## Pt$_{4}$Ge$_{3}$Si$_{3}$ (P$\bar{6}$m2)
SevenNet-l3i5 (machine-learned potential) results
volume: 17.2 Å³/atom

## La2NiMnS6 (Fm-3m), at 2.5 GPa
DFT-PBEsol results
volume: 18.0 Å³/atom

## Ta$_{2}$W$_{3}$Ge$_{5}$Si$_{5}$ (Cm)
DFT-PBEsol results
volume: 14.5 Å³/atom

## LaAlSi (I4$_{1}$md), +2.4% biaxial strain in the (001) plane
DFT (LDA) results
volume: 22.6 Å³/atom

## RuCo2NiSi8 (Pmmm), +0.75% biaxial strain in the (001) plane
DFT (r2SCAN) results
volume: 13.3 Å³/atom

## ZrSiC$_{2}$ (P6$_{3}$mc)
SevenNet-0 (machine-learned potential) results
volume: 13.2 Å³/atom

## alpha-caesium lead bromide
LAK results
volume: 42.6 Å³/atom
experiment: volume 40.45 Å³/atom (diffraction)

## ScInN$_{2}$ (P4/mmm), +3% uniaxial strain along [001]
DFT-PBE results
volume: 12.6 Å³/atom

## TiWTaC$_{3}$ (P3m1)
DFT-PBE results
volume: 10.5 Å³/atom

## AuCu3-type ThSn$_{3}$
DFT-PBEsol results
volume: 25.7 Å³/atom
experiment: volume 26.31 Å³/atom (diffraction)

## Hf2VN3 (P-3m1), -1.2% biaxial strain in the (11-20) plane
DFT-PBEsol results
volume: 10.3 Å³/atom

## 1T-HfSe2 (P-3m1), +2% biaxial strain in the (0001) plane
PBE+D3(BJ) results
volume: 24.9 Å³/atom

## SrY2CoO5 (Immm)
DFT-PBEsol results
volume: 12.8 Å³/atom

## Ga$_{3}$AlP$_{4}$ (P3m1), -1% uniaxial strain along [0001]
GFN1-xTB (tight binding) results
volume: 22.1 Å³/atom

## hexagonal-diamond germanium
MACE-MPA-0 (machine-learned potential) results
volume: 23.6 Å³/atom
experiment: Ge (Fd-3m): volume 22.64 Å³/atom (298 K, diffraction)

## θ-CuGa$_{2}$, -2.25% biaxial strain in the (001) plane
vdW-DF-cx results
volume: 15.0 Å³/atom
experiment: unstrained CuGa2 (P4/mmm): volume 15.59 Å³/atom (diffraction)

## MnFeNi (Cm)
DFT-PBE results
volume: 11.0 Å³/atom

## Nb$_{2}$Mo$_{2}$CAs$_{3}$ (P3m1)
rev-vdW-DF2 results
volume: 15.2 Å³/atom

## PtCu2Al3 (P4/mmm)
DFT-PBEsol results
volume: 13.5 Å³/atom

## Ag$_{2}$CoGeO$_{4}$ (P$\bar{3}$m1), +1% biaxial strain in the (10-10) plane
PBE+D3(BJ) results
volume: 13.0 Å³/atom

## Pb$_{5}$S$_{2}$Se$_{3}$ (C2/m)
DFT (r2SCAN) results
volume: 28.3 Å³/atom

## MoSi (P2$_{1}$3)
DFT-PBEsol results
volume: 14.2 Å³/atom

## Ga6P5As (Pmm2), -0.8% biaxial strain in the (100) plane
GFN1-xTB (tight binding) results
volume: 22.5 Å³/atom

## titanium(IV) oxide (P3$_{2}$21), -2.4% biaxial strain in the (11-20) plane
Buckingham (force field) results
volume: 21.1 Å³/atom
experiment: unstrained TiO2 (P42/mnm): volume 10.39 Å³/atom (300 K, diffraction)

## KScRu$_{2}$O$_{6}$ (Amm2)
DFT-PBE results
volume: 12.2 Å³/atom

## Al3N2As (P3m1)
DFT-PBE results
volume: 13.9 Å³/atom

## LiNiO2 (R-3m), at 10 GPa
DFT-PBEsol results
volume: 7.7 Å³/atom

## MgLaNi$_{2}$S$_{6}$ (Fm$\bar{3}$m)
DFT-PBEsol results
volume: 17.7 Å³/atom

## Co$_{3}$Pd$_{3}$Sn$_{2}$ (R3m)
MACE-MPA-0 (machine-learned potential) results
volume: 15.0 Å³/atom

## MnPtNi$_{6}$ (Fm$\bar{3}$m), +1.5% uniaxial strain along [001]
DFT-PBEsol results
volume: 11.4 Å³/atom

## 3R-moly disulfide, +1% uniaxial strain along [0001]
PBE+D3(BJ) results
volume: 17.3 Å³/atom
experiment: unstrained MoS2 (R3m): volume 17.73 Å³/atom (diffraction)

## Sc$_{2}$PbSnO$_{6}$ (R$\bar{3}$)
rSCAN results
volume: 14.1 Å³/atom